r2SCAN predicts that monoclinic CuAg$_2$SiSTe$_3$ [Cm, #8] has a density of states N(E) averaged over approximately E$_F$ ± 0.2 eV of 0.413 states/eV per atom.
PET-MAD-S 1.6+D3(BJ) (machine-learned potential) predicts that orthorhombic GaScYN$_3$ [Imm2, #44] (at 10 GPa) has a volume of 11 Å^3/atom.
HSE06 predicts that monoclinic In$_2$Cu$_2$Te$_3$S [C2, #5] (+2.4% uniaxial strain along [001]) has a volume of 28 Å^3/atom.
When AgCl (Fm-3m) is measured, the bulk modulus is 43.4 GPa (295 K, derived from single-crystal elastic constants). PBEsol predicts that rock-salt AgCl [Fm-3m] has a bulk elastic modulus of 57 GPa.
HSE06 predicts that rhombohedral MgSn$_2$Pb$_2$S$_5$ [R3m, #160] (at 4 GPa) has a calculated E$_g$ of 0.0 eV.
MACE-MPA-0 (machine-learned potential) gives tetragonal TiSn$_2$O$_4$ [P4$_2$/mbc, #135] a heat of formation of -2.2 eV/atom.
In the lab, C24H16 (P21) shows an optical gap of 2.21 eV (film, UV-vis absorption onset). HISS gives C24H16 [P21] (at 4 GPa) a calculated minimum vertical band gap of 1.143 eV and a hole eff. mass (directional harmonic avg.) of 1.530 m0.
LDA gives monoclinic GaB$_3$NPAs$_2$ [Cm, #8] a hole eff. mass (directional harmonic avg.) of 0.279 m0.
r2SCAN+D3(BJ) predicts that triclinic C$_{10}$H$_8$Cl$_2$F$_2$N$_2$Pt [P-1, #2] (at 1 GPa) has a lowest optical phonon frequency at Γ (imaginary shown as negative) of 66.82 cm^-1.
PBEsol predicts that cubic CuCo$_4$Ta [F-43m, #216] (+1.5% biaxial strain in the (001) plane) has an E(ε) − E(0) of 5.657 meV per atom and an average in-plane stress (σ$_{xx}$ + σ$_{yy}$)/2 (tensile > 0) of 5.178 GPa.
LDA predicts that trigonal Al$_2$Ca$_2$Te$_5$ [P-3m1, #164] has a calculated E$_g$ of 0.2 eV.
r2SCAN predicts that tetragonal AuMgRbTe$_2$ [I-4m2, #119] has a lowest optical phonon frequency at Γ (imaginary shown as negative) of -27.89 cm^-1.
PBEsol predicts that monoclinic VNb$_3$As$_4$Te$_4$ [C2, #5] (at 8 GPa) has a density of states N(E) averaged over approximately E$_F$ ± 0.4 eV of 0.724 states/eV per atom and a max. atomic spin moment m$_s$ of 0.000 μ_B.
Experimentally, Sr2IrO4 (tetragonal layered perovskite, I41/acd) has an ordered moment of 0.208 μB (single crystal, for Ir, 4 K, single-crystal neutron diffraction). r2SCAN predicts that Sr2IrO4 [P4/mmm] has a max. atomic spin moment m$_s$ of 1.681 μ_B.
MACE-MPA-0 (machine-learned potential) predicts that rhombohedral ScGaO$_3$ [R3m, #160] has a lowest optical phonon frequency at Γ (imaginary shown as negative) of 60.65 cm^-1.
r2SCAN predicts that tetragonal CrLi$_2$NaO$_4$ [I-42m, #121] (at 5 GPa) has a magnetic moment per atom of 0.1 μB/atom.